Calculated properties

Compound & Symmetry & System & Method & Remark & Highest zone-center phonon frequency [cm⁻¹] & measured \\
\hline
Ba3SnO & Pm-3m & using the Sr3SnO cell parameters & DFT-LDA & without LO-TO splitting & 266 & - \\
Rb3BiSe4 & I-43m & - & BEEF-vdW & without LO-TO splitting & 182 & - \\
ScAl5N6 & P-4m2 & biaxially strained by -1.6% in the (110) plane & GGA-PBEsol & without LO-TO splitting & 834 & - \\
RbGaF4 & P4/mmm & - & GGA-PBEsol & without LO-TO splitting & 595 & - \\
Sr2CaLaIr & P4/mmm & - & BLYP & without LO-TO splitting & 150 & - \\
CrP2 & P-6m2 & - & BEEF-vdW & without LO-TO splitting & 515 & - \\
Ni2Ge & P63/mmc & - & SevenNet-l3i5 (machine-learned potential) & without LO-TO splitting & 274 & - \\
Ti2SnN & R-3m & - & GGA-PBEsol & without LO-TO splitting & 609 & - \\
LiVTe2 & P63/mmc & +2% (0001) biaxial strain, out-of-plane dimension fixed & DFT-LDA & without LO-TO splitting & 324 & - \\
ZnAl2Se4 & I-42m & biaxially strained by -2% in the (110) plane & PET-MAD-S 1.6+D3(BJ) (machine-learned potential) & without LO-TO splitting & 424 & - \\
spinel MgV2O4 & - & +3% (001) biaxial strain, out-of-plane dimension fixed & GGA-PBEsol & not the ground state; without LO-TO splitting & 620 & - \\
Hf3Pb & Pm-3m & - & HSE & without LO-TO splitting & 134 & - \\
SiSe2 & Ibam & P = 8 GPa & HSE06+D3 & without LO-TO splitting & 539 & SiSe2 (bulk chain structure of edge-sharing tetrahedra, Ibam) at ambient pressure: highest zone-centre phonon 515 cm⁻¹ (Raman) \\
HfZr5Rh4Cu2 & I4mm & - & GGA-PBEsol & without LO-TO splitting & 214 & - \\
ZrTi2N3 & P-6m2 & - & PET-OMAD-S (machine-learned potential) & without LO-TO splitting & 697 & - \\
MoHgInF6 & P312 & - & r²SCAN & without LO-TO splitting & 629 & - \\
Nb3Ru4Cu & I4/mmm & -3.6% (001) biaxial strain, out-of-plane dimension fixed & SevenNet-l3i5 (machine-learned potential) & without LO-TO splitting & 241 & - \\
Cs2LaAgI6 & P-3m1 & - & GGA-PBEsol & without LO-TO splitting & 151 & - \\
ZrPd2Zn & I4/mmm & - & MACE-MPA-0 (machine-learned potential) & without LO-TO splitting & 181 & - \\
Mg2Hg2SSe3 & P3m1 & biaxially strained by -1% in the (10-10) plane & GGA-PBEsol & without LO-TO splitting & 343 & - \\
zinc blende ZnS & F-43m & +1.6% (110) biaxial strain, out-of-plane dimension fixed & r²SCAN & without LO-TO splitting & 260 & unstrained ZnS (F-43m): highest zone-centre phonon 277.5 cm⁻¹ (16 K, Raman scattering) \\
Hf2CdC & R3m & - & GGA-PBEsol & without LO-TO splitting & 613 & - \\
Li5NBr2 & Immm & P = 8 GPa & GGA-PBEsol & without LO-TO splitting & 788 & - \\
ScBiSbInO6 & R3 & P = 6 GPa & GGA-PBEsol & without LO-TO splitting & 667 & - \\